Within DFT-LDA, a Vac(Pb)× center (next to 1 S, 4 Se and 1 Te) in Pb4S2SeTe (Pm) (32-atom supercell, referenced to the pure elements) (remark: doubtful: it includes the strain energy of another functional's geometry) is found to have a formation energy of 2.33 eV.

Within rVV10, Ir substituting for Si (site 2 of 2) in SiSe2 (P21/c) (1 in 8) is found to have an energy of substitution of 2.19 eV.

BaFe2P2O8 (R-3) was studied in DFT (PBEsol) (remark: doubtful), where its computed largest gap near EF equals 0.343 eV. In the lab, it shows an optical gap of 1.5 eV (optical spectroscopy).

A thin film exposing the (110) face of La2AuCu (film thickness ~8 Å, plane indexed on the ordered lattice) was studied in DFT (PBEsol), where its work function Φ equals 3.01 eV.

Within DFT-LDA, a (010)-oriented In2Te surface (Cmcm) (film thickness 19.4 Å) is found to have a computed energy gap of 0.00 eV.

a (001)-oriented Cs2PbCl2Br2 surface (I4/mmm) (film thickness 8.9 Å) was studied in PET-OMat-S (machine-learned potential), where its surface energy σ equals 0.06 J/m².

P substituting for S (site 1 of 4) in Mo4S4Se3Te (P1) (1 in 8) was studied in MACE-MPA-0+D3(BJ) (machine-learned potential), where its energy of substitution equals 1.38 eV.

Within r2SCAN meta-GGA, MnPtFe10 (P1) is found to have a magnetization M of 2.50 μ_B/atom.

Within DD-r2SCANH, BPSe4 (P222) is found to have a computed largest gap near EF of 2.952 eV and a computed energy of the lowest unoccupied state relative to the highest occupied state of 2.952 eV.

a (001)-oriented CaBi2O4 surface (C2/m) (film thickness 18.3 Å) was studied in HSE06 hybrid DFT, where its mean NN distance equals 2.161 angstrom, its separation of the film's two opposite outermost atomic planes equals 16.24 angstrom and its min. internuclear distance equals 2.087 angstrom.

A thin film exposing the (001) face of Co3PtNi2 (~10 Å thick) was studied in rev-vdW-DF2 (remark: doubtful), where its spin polarization near EF equals -76.46 %.

Within PET-OMat-S (machine-learned potential), a substitutional vanadium impurity at the Sn site in Ti3Sn (Pm-3m) (substitution level 1/8) is found to have an energy of substitution of 1.32 eV.

Within PET-MAD-S 1.6 (machine-learned potential), a (110)-oriented Cu8Sb surface (I4/mmm) (film thickness 11.0 Å) is found to have a surface energy σ of 1.81 J/m².

Within r2SCAN meta-GGA, a Cu(Al) center in Ta2AlC MAX phase (P6_3/mmc) (substitution level 1/8) is found to have a N(E) within ~0.4 eV of EF of 0.323 states/eV per atom.

Within DFT (PBEsol), a Bi(Ni) center in Ni3In (P6_3/mmc) (substitution level 1/18) is found to have an energy of substitution of 1.34 eV.

KTlCu2Cl4 (I222) was studied in r2SCAN meta-GGA, where its computed energy gap equals 2.82 eV.

Ca2MgAu4Ga3 (P-4m2) was studied in SOGGA11, where its N(E) within ~0.4 eV of EF equals 0.460 states/eV per atom.

NbNiGe (Pnma) was studied in DFT-LDA, where its N(E) within ~0.4 eV of EF equals 0.628 states/eV per atom.

An Au(Ru) center in YRuP (P-62m) (substitution level 1/9) was studied in MACE-MPA-0 (machine-learned potential), where its energy of substitution equals 0.46 eV.

MoWTe4 (Pmn21) was studied in DFT-LDA, where its N(E) within ~0.4 eV of EF equals 0.322 states/eV per atom.

Within HSE06 hybrid DFT, a (10-10)-oriented VIr3 surface (P6_3/mmc) (film thickness 9.4 Å) is found to have a work function Φ of 5.19 eV.

a (101)-oriented FePt2 surface (I4/mmm) (film thickness 13.2 Å) was studied in MS1, where its magnetization M equals 1.29 μ_B/atom.

a (111)-oriented NbW surface (Fd-3m) (film thickness 14.8 Å) was studied in r2SCAN meta-GGA, where its surface energy σ equals 3.08 J/m².

Within r2SCAN meta-GGA, a (101)-oriented Nb2Rh surface (I4/mcm) (film thickness 4.0 Å) is found to have a work function Φ of 4.12 eV.

A La(Ca)× center in CaLa2Zn (P4mm) (32 atoms/cell) was studied in r2SCAN+D3(BJ)-ATM+SOC, where its N(E) within ~0.4 eV of EF equals 1.125 states/eV per atom.

Within HSE06 hybrid DFT, a (11-20)-oriented Pb3CdTe4 surface (R-3m) (film thickness 4.5 Å) is found to have a surface energy σ of 0.13 J/m².

A Pt(Ge) center in Y5Ge3 (P6_3/mcm) (substitution level 1/12) was studied in r2SCAN+SOC, where its N(E) within ~0.4 eV of EF equals 0.585 states/eV per atom.

Within SCAN+rVV10, CsBrClF (P6_3mc) (remark: doubtful: it includes the strain energy of another functional's geometry) is found to have a ΔH_mix relative to CsBrF2 (P63/mmc) and CsBrCl2 (P63/mmc) of -0.987 meV per atom.

Within WC, a (100)-oriented Cu2InAlS4 surface (I-42m) (film thickness 8.1 Å) is found to have an E_vac − E_CBM of 4.08 eV.

Within HSE06 hybrid DFT, a (001)-oriented HfZrSn surface (P4/nmm) (film thickness 7.9 Å) is found to have a N(E) within ~0.2 eV of EF of 0.394 states/eV per atom.

Within DFT (PBEsol), a neutral Te vacancy (next to 2 Ba and 3 La) in BaLaAuTe3 (P21/m) (24-atom cell) (remark: doubtful: the moment doesn't fit the electron count, so bands are partly filled on this k-mesh) is found to have a computed largest gap near EF of 0.359 eV and a computed energy of the lowest unoccupied state relative to the highest occupied state of 0.000 eV.

A neutral Ti interstitial in TiPt5P (P4/mmm) (28-atom cell, from the pure elements) was studied in optB88-vdW (remark: doubtful: it includes the strain energy of another functional's geometry), where its formation energy equals 2.37 eV.